DFT results

## alpha-quartz GeO₂
r2SCAN results
polycrystalline shear modulus in the Voigt-Reuss-Hill approximation: 27.15 GPa
Hill Young's modulus E_H: 66.81 GPa
C11: 62.08 GPa
C12: 23.85 GPa
C13: 25.24 GPa
measured: C11 64 GPa (single crystal, Brillouin scattering), C12 22 GPa (single crystal, Brillouin scattering), C13 32 GPa (single crystal, Brillouin scattering); GeO2 (amorphous): shear modulus 18 GPa; GeO2 (amorphous, glass): Young's modulus 43.3 GPa

## SiGe [Cm, monoclinic]
MACE-MPA-0 (machine-learned potential) results
polycrystalline shear modulus in the Voigt-Reuss-Hill approximation: 44.65 GPa
Hill Young's modulus E_H: 112.5 GPa

## cubic HfO2 [Fm-3m]
PBE results
polycrystalline shear modulus in the Voigt-Reuss-Hill approximation: 113.0 GPa
Hill Young's modulus E_H: 295.0 GPa
E − E(P21/c): 89.82 meV per atom
VRH Poisson's ratio: 0.305
longitudinal acoustic velocity (polycrystalline average): 6.132 km s⁻¹
measured: HfO2 (P21/c): shear modulus 109.2 GPa (powder, sonic resonance at room temperature); HfO2 (monoclinic, P21/c): Young's modulus 240 GPa (298 K); HfO2 (phase not stated): Poisson's ratio 0.25 (bulk value)

## CdHg₂Zn₃Te₆ [Cm, monoclinic]
Stillinger-Weber (force field) results
polycrystalline shear modulus in the Voigt-Reuss-Hill approximation: 18.69 GPa
Hill Young's modulus E_H: 49.70 GPa
VRH Poisson's ratio: 0.330
longitudinal acoustic velocity (polycrystalline average): 3.341 km s⁻¹
transverse wave speed c_T in a polycrystalline solid: 1.683 km s⁻¹
θ_D from the mean sound velocity: 179.0 K

## wurtzite BeSe
PBEsol results
polycrystalline shear modulus in the Voigt-Reuss-Hill approximation: 52.85 GPa
Hill Young's modulus E_H: 129.7 GPa
energy relative to zinc blende: 5.30 meV per atom
VRH Poisson's ratio: 0.227
longitudinal acoustic velocity (polycrystalline average): 5.890 km s⁻¹

## tetragonal PtS
r2SCAN results
polycrystalline shear modulus in the Voigt-Reuss-Hill approximation: 35.59 GPa
Hill Young's modulus E_H: 98.63 GPa
C11: 213.9 GPa
C12: 57.24 GPa
C13: 126.7 GPa

## In₃As₂Sb [I-4m2, tetragonal]
LDA results
polycrystalline shear modulus in the Voigt-Reuss-Hill approximation: 25.53 GPa
Hill Young's modulus E_H: 66.23 GPa
C11: 93.97 GPa
C12: 26.82 GPa
C13: 43.04 GPa
C33: 76.18 GPa

## Sn4S2SeTe [C2/m]
MACE-MPA-0 (machine-learned potential) results
polycrystalline shear modulus in the Voigt-Reuss-Hill approximation: 18.76 GPa
Hill Young's modulus E_H: 49.73 GPa
VRH Poisson's ratio: 0.325
longitudinal acoustic velocity (polycrystalline average): 3.595 km s⁻¹
transverse wave speed c_T in a polycrystalline solid: 1.830 km s⁻¹
θ_D from the mean sound velocity: 202.0 K

## Mo3Co [Cmmm]
EAM (force field) results
remark: doubtful: it relaxed to a cell whose proportions differ from the given one's by over 8%
polycrystalline shear modulus in the Voigt-Reuss-Hill approximation: 84.08 GPa
Hill Young's modulus E_H: 221.6 GPa
VRH Poisson's ratio: 0.318
longitudinal acoustic velocity (polycrystalline average): 5.695 km s⁻¹
transverse wave speed c_T in a polycrystalline solid: 2.944 km s⁻¹
θ_D from the mean sound velocity: 399.3 K

## Co₂PtPd₃Ni₆ [Pmm2, orthorhombic]
EAM (force field) results
polycrystalline shear modulus in the Voigt-Reuss-Hill approximation: 56.66 GPa
Hill Young's modulus E_H: 153.6 GPa
VRH Poisson's ratio: 0.355
longitudinal acoustic velocity (polycrystalline average): 4.777 km s⁻¹
transverse wave speed c_T in a polycrystalline solid: 2.262 km s⁻¹
θ_D from the mean sound velocity: 328.2 K

## ZnSiN₂ [R3m, rhombohedral]
PET-MAD-S 1.6+D3(BJ) (machine-learned potential) results
polycrystalline shear modulus in the Voigt-Reuss-Hill approximation: 100.0 GPa
Hill Young's modulus E_H: 255.8 GPa
C11: 355.1 GPa
C12: 116.0 GPa
C13: 99.86 GPa
C33: 387.1 GPa

## TaVCo₂ [P4/mmm, tetragonal]
PET-OMat-S (machine-learned potential) results
polycrystalline shear modulus in the Voigt-Reuss-Hill approximation: 66.88 GPa
Hill Young's modulus E_H: 179.6 GPa
C11: 264.7 GPa
C12: 148.9 GPa
C13: 149.2 GPa
C33: 288.1 GPa

## Ag₂GeO₃ [Cmc2₁, orthorhombic]
MACE-MPA-0 (machine-learned potential) results
polycrystalline shear modulus in the Voigt-Reuss-Hill approximation: 19.81 GPa
Hill Young's modulus E_H: 53.54 GPa
VRH Poisson's ratio: 0.351
longitudinal acoustic velocity (polycrystalline average): 3.736 km s⁻¹
transverse wave speed c_T in a polycrystalline solid: 1.789 km s⁻¹
θ_D from the mean sound velocity: 242.7 K

## LuTaO₄ [Cmmm, orthorhombic]
PBEsol results
polycrystalline shear modulus in the Voigt-Reuss-Hill approximation: 87.74 GPa
Hill Young's modulus E_H: 228.9 GPa
VRH Poisson's ratio: 0.305
longitudinal acoustic velocity (polycrystalline average): 5.854 km s⁻¹
transverse wave speed c_T in a polycrystalline solid: 3.103 km s⁻¹

## Nd₂FeO₄ [I4/mmm, tetragonal]
SevenNet-0 (machine-learned potential) results
polycrystalline shear modulus in the Voigt-Reuss-Hill approximation: 51.92 GPa
Hill Young's modulus E_H: 138.6 GPa
C11: 249.1 GPa
C12: 158.1 GPa
C13: 72.21 GPa
C33: 193.9 GPa

## In₂GaP₃ [C222₁, orthorhombic]
MACE-MPA-0 (machine-learned potential) results
polycrystalline shear modulus in the Voigt-Reuss-Hill approximation: 33.02 GPa
Hill Young's modulus E_H: 85.94 GPa

## monoclinic ZrO₂
SevenNet-l3i5 (machine-learned potential) results
polycrystalline shear modulus in the Voigt-Reuss-Hill approximation: 79.91 GPa
Hill Young's modulus E_H: 208.0 GPa
VRH Poisson's ratio: 0.301
longitudinal acoustic velocity (polycrystalline average): 7.099 km s⁻¹
transverse wave speed c_T in a polycrystalline solid: 3.786 km s⁻¹
θ_D from the mean sound velocity: 546.5 K
measured: shear modulus 96.3 GPa (monoclinic, polycrystal, 298 K), Young's modulus 240 GPa (monoclinic, ceramic), Poisson's ratio 0.3 (monoclinic, ceramic); ZrO2 (phase not stated): longitudinal speed of sound 7020 m/s (ceramic, sample density 5.70 g/cm3), transverse speed of sound 3660 m/s (ceramic, sample density 5.70 g/cm3)

## cubic BaF₂ [Fm-3m, cubic]
LDA results
polycrystalline shear modulus in the Voigt-Reuss-Hill approximation: 26.83 GPa
Hill Young's modulus E_H: 71.74 GPa
C11: 108.6 GPa
C12: 55.71 GPa
C44: 27.08 GPa
measured: shear modulus 25.5 GPa, Young's modulus 65.6 GPa (295 K, Hill average of single-crystal elastic constants), C11 91.99 GPa (single crystal, 298 K), C12 41.2 GPa (single crystal, 300 K), C44 25.3 GPa (frankdicksonite, single crystal, 298 K)

## Ba₂TiNbO₆ [P4/mmm, tetragonal]
MACE-MPA-0 (machine-learned potential) results
polycrystalline shear modulus in the Voigt-Reuss-Hill approximation: 87.56 GPa
Hill Young's modulus E_H: 221.7 GPa
C11: 285.7 GPa
C12: 96.83 GPa
C13: 98.71 GPa
C33: 263.2 GPa

## BiSbTe₃ [Cc, monoclinic]
SevenNet-l3i5 (machine-learned potential) results
polycrystalline shear modulus in the Voigt-Reuss-Hill approximation: 5.25 GPa
Hill Young's modulus E_H: 14.16 GPa
VRH Poisson's ratio: 0.350
longitudinal acoustic velocity (polycrystalline average): 1.847 km s⁻¹
transverse wave speed c_T in a polycrystalline solid: 0.888 km s⁻¹
θ_D from the mean sound velocity: 90.33 K

## CdCl2-type MnCl2 [R-3m], on the lattice of CdCl2
rev-vdW-DF2 results
polycrystalline shear modulus in the Voigt-Reuss-Hill approximation: 8.04 GPa
Hill Young's modulus E_H: 19.69 GPa
C11: 43.97 GPa
C12: 14.62 GPa
C13: 2.62 GPa
C33: 10.12 GPa

## Cs₃Bi [Fm-3m, cubic], using the Rb₃Bi cell parameters
SevenNet-l3i5 (machine-learned potential) results
polycrystalline shear modulus in the Voigt-Reuss-Hill approximation: 6.62 GPa
Hill Young's modulus E_H: 16.93 GPa
C11: 16.56 GPa
C12: 10.82 GPa
C44: 11.46 GPa
VRH Poisson's ratio: 0.278

## zinc-blende BSb
PBE results
polycrystalline shear modulus in the Voigt-Reuss-Hill approximation: 83.78 GPa
Hill Young's modulus E_H: 195.8 GPa
C11: 183.8 GPa
C12: 55.64 GPa
C44: 100.2 GPa

## Hg3SSeTe [P3m1]
Stillinger-Weber (force field) results
polycrystalline shear modulus in the Voigt-Reuss-Hill approximation: 16.80 GPa
Hill Young's modulus E_H: 45.39 GPa
C11: 72.11 GPa
C12: 38.98 GPa
C13: 38.08 GPa
C33: 82.41 GPa

## Cu₂Co₃Ni₃ [P4mm, tetragonal]
SevenNet-l3i5 (machine-learned potential) results
polycrystalline shear modulus in the Voigt-Reuss-Hill approximation: 80.84 GPa
Hill Young's modulus E_H: 215.1 GPa
C11: 269.8 GPa
C12: 190.8 GPa
C13: 180.2 GPa
C33: 263.9 GPa

## TaNbMo₂ [C2/m, monoclinic]
PET-OMat-S (machine-learned potential) results
polycrystalline shear modulus in the Voigt-Reuss-Hill approximation: 59.49 GPa
Hill Young's modulus E_H: 163.5 GPa
VRH Poisson's ratio: 0.374
longitudinal acoustic velocity (polycrystalline average): 5.084 km s⁻¹
transverse wave speed c_T in a polycrystalline solid: 2.282 km s⁻¹
θ_D from the mean sound velocity: 298.5 K

## zinc-blende CdO
PBE results
polycrystalline shear modulus in the Voigt-Reuss-Hill approximation: 18.70 GPa
Hill Young's modulus E_H: 52.56 GPa
total energy with respect to the NaCl-type structure: 15.82 meV per atom
VRH Poisson's ratio: 0.405
longitudinal acoustic velocity (polycrystalline average): 4.340 km s⁻¹
transverse wave speed c_T in a polycrystalline solid: 1.733 km s⁻¹

## Ga₅PAs₄ [I-4m2, tetragonal]
GFN1-xTB (tight binding) results
polycrystalline shear modulus in the Voigt-Reuss-Hill approximation: 30.76 GPa
Hill Young's modulus E_H: 78.51 GPa
C11: 104.3 GPa
C12: 27.05 GPa
C13: 43.99 GPa
C33: 87.69 GPa

## LuGa₃O₆ [Cm, monoclinic]
MACE-MPA-0+D3(BJ) (machine-learned potential) results
polycrystalline shear modulus in the Voigt-Reuss-Hill approximation: 56.77 GPa
Hill Young's modulus E_H: 149.7 GPa
VRH Poisson's ratio: 0.319
longitudinal acoustic velocity (polycrystalline average): 5.620 km s⁻¹
transverse wave speed c_T in a polycrystalline solid: 2.898 km s⁻¹
θ_D from the mean sound velocity: 424.4 K

## BaSrV₂O₆ [Fm-3m, cubic]
PET-OMat-S (machine-learned potential) results
polycrystalline shear modulus in the Voigt-Reuss-Hill approximation: 74.68 GPa
Hill Young's modulus E_H: 193.6 GPa
C11: 220.4 GPa
C12: 127.4 GPa
C44: 102.5 GPa
VRH Poisson's ratio: 0.296

## Hf₄VC₅ [R-3m, rhombohedral]
SevenNet-l3i5 (machine-learned potential) results
polycrystalline shear modulus in the Voigt-Reuss-Hill approximation: 166.9 GPa
Hill Young's modulus E_H: 408.6 GPa
C11: 461.2 GPa
C12: 129.4 GPa
C13: 147.9 GPa
C33: 447.7 GPa

## RuPdNi2Si2Ge2 [Pm]
PET-OMat-S (machine-learned potential) results
polycrystalline shear modulus in the Voigt-Reuss-Hill approximation: 65.19 GPa
Hill Young's modulus E_H: 171.2 GPa